Within PW91, potassium chloride is found to have a V/N of 31.9 A^3/atom. Experiment gives it a volume of 30.94 Å³/atom (diffraction).

Within PBEsol, the (100) facet of WMoN2 (Pnnm, no. 58) (d_slab = 7.3 Å) is found to have a workfunction of 4.48 eV.

Within PBEsol, the (010) facet of Ba2Sn (Pnma, no. 62) (d_slab = 5.5 Å) is found to have an IP of 2.10 eV.

Within r2SCAN, the (11-20) facet of CdZnSeTe (R3m, no. 160) (d_slab = 8.6 Å) is found to have a calculated energy band gap of 1.92 eV.

Within PBE, VWC (Pmn21) is found to have an electronic DOS in a window of about ±0.2 eV centered on the Fermi energy of 0.537 states/eV per atom.

The (11-20) facet of Al2NP (R3m, no. 160) (d_slab = 5.2 Å) was studied in PBEsol, where its mean nearest-neighbour distance equals 1.970 Å, its height difference between the highest and lowest nuclei in the film equals 4.315 Å and its closest atom–atom distance equals 1.810 Å.

Within PET-OMAD-S (machine-learned potential), PbSiGe2 (Cm, no. 8) is found to have an incompressibility of 54 GPa.

Within r2SCAN, Pb2Sn2SeS3 (Fmm2, no. 42) is found to have a V/N of 26.7 A^3/atom.

Within PBEsol, LaPdPt4 (Cmmm, no. 65) is found to have an average distance from Pt to its 6 nearest neighbors of 2.680 Å.

Within r2SCAN, S substituting for B in alpha-MoB2 (P6/mmm) (1 in 16) is found to have an electronic DOS in a window of about ±0.4 eV centered on the Fermi energy of 0.275 states/eV per atom.

PdNi (P-3m1) was studied in MEAM (force field) (remark: without LO-TO splitting), where its ω_max(Γ) equals 258 cm-1.

Within r2SCAN, the (110) surface of Li2IrGa (F-43m) (10.5 Å film) is found to have a workfunction of 3.86 eV.

A Ge_In center in beta-indium monoselenide (P6_3/mmc, no. 194) (1-in-16 doping, with -4.5% equibiaxial strain parallel to (0001)) was studied in HSE03, where its calculated maximum gap around the Fermi energy equals 0.759 eV and its calculated energy of the lowest unoccupied state relative to the highest occupied state equals 0.000 eV. As measured, undoped InSe (P63/mmc) has a band gap of 1.27 eV (300 K, optical absorption).

Sr4SeS3 (Pm-3m, no. 221) was studied in PBEsol, where its V/N equals 27.5 A^3/atom.

Within PBE+D3(BJ), a sheet of MoReSe4 (Cm) (3 layers) is found to have a workfunction of 4.20 eV.

Within LDA, the (010) facet of WMoGeSi3 (Amm2, no. 38) (d_slab = 9.1 Å) (remark: doubtful: it includes the strain energy of another functional's geometry) is found to have a surface energy per unit area of 2.39 J m⁻².

The (010) surface of Na2CuF4 (P21/c) (9.2 Å film) was studied in PBEsol, where its electron affinity (EA) equals 4.33 eV.

Within LDA, a 2D form of Cd2FeCoBr8 is found to have a maximum atom-resolved spin moment of 3.537 μB.

Within PBE0, β-HGaO2 is found to have a calculated maximum gap around the Fermi energy of 5.927 eV and a calculated energy of the lowest unoccupied state relative to the highest occupied state of 5.927 eV. Experimentally, HGaO2 (Pnma) has a band gap of 4.9 eV (nanostructure, UV-vis absorption).

A neutral Te vacancy in LaTeCl (Pnma) (24-atom cell) was studied in PBEsol (remark: doubtful: the moment doesn't fit the electron count, so bands are partly filled on this k-mesh), where its total spin magnetic moment of the cell equals 0.874 μB and its maximum atom-resolved spin moment equals 0.056 μB.

The (11-20) facet of Zn4SSe2Te (P3m1, no. 156) (d_slab = 6.1 Å) was studied in PBE, where its IP equals 5.71 eV.

Within PBE, the (001) facet of Cr2VTe4 (C2/m, no. 12) (d_slab = 12.3 Å) is found to have a net magnetization of 1.28 μB per atom.

A neutral Mn-on-P antisite in MnNiP2S6 (C2) (30-atom cell) was studied in rev-vdW-DF2, where its calculated energy of the lowest unoccupied state relative to the highest occupied state equals 0.000 eV.

Within MACE-MPA-0 (machine-learned potential), SrPbNb2O6 (Fm-3m, no. 225) is found to have a formation enthalpy of -2.49 eV atom⁻¹.

TiSnO4 (P2_1/c, no. 14) was studied in LDA (remark: doubtful: it includes the strain energy of another functional's geometry), where its formation enthalpy equals -2.55 eV atom⁻¹.

Within PBE, a neutral Vac_Al center in InAlN2 (P3m1, no. 156) (36 atoms/cell) (remark: doubtful: the moment doesn't fit the electron count, so bands are partly filled on this k-mesh) is found to have a total spin magnetic moment of the cell of 2.866 μB and a maximum atom-resolved spin moment of 0.226 μB.

Within rev-vdW-DF2, MoSSe (Cm) is found to have a hole conductivity effective mass (directional harmonic mean) of 0.896 m_e.

TiSn2SiO8 (P3m1, no. 156) was studied in SevenNet-l3i5 (machine-learned potential) (remark: doubtful: the cell and its end members may not have kept one structure), where its energy of mixing ΔE_mix (reference states: TiSi3O8 and TiSn3O8, both in space group P3m1) equals 9.489 meV/atom.

AuCuAl4 (Cmme, no. 67) was studied in r2SCAN (remark: doubtful: it includes the strain energy of another functional's geometry), where its formation enthalpy equals -0.14 eV atom⁻¹.

Within HSE06, a neutral Vac_W center (next to 5 S and 1 Se) in a sheet of W3S5Se (27 atoms/cell) (remark: doubtful) is found to have an IP of 5.65 eV.

GaAlN2 (R3m, no. 160) was studied in CHGNet 0.3.0 (machine-learned potential), where its V/N equals 11.2 A^3/atom.

Within LDA, the (010) facet of tantalum pentoxide (Cmmm, no. 65) (d_slab = 13.0 Å) is found to have a surface energy per unit area of 0.90 J m⁻².